Computed values

[B3LYP] ordered Ga₀.₂₅Al₀.₇₅N (P4̄3m, No. 215), ε_biax = +0.75% in the (111) plane: calculated band-gap energy = 5.2 eV; vs experiment: Ga0.25Al0.75N (alloy, P63mc): band gap = 5.2 eV (film, doped, 295 K, photoluminescence)
[r2SCAN] MgRuIrGe (F-43m): total EPC strength λ = 0.146, electron mean free path λ (300 K) = 29.34 nm
[HSE06] TiSn3O8 (Immm): calculated band-gap energy = 3.8 eV
[r2SCAN] CsAgHfF6 (P312): ρ_calc = 4.475 g/cm^3, mean nearest-neighbor separation = 2.171 Å, a-axis length = 6.136 Å, mean distance between the cesium site and the 6 closest atoms = 3.023 Å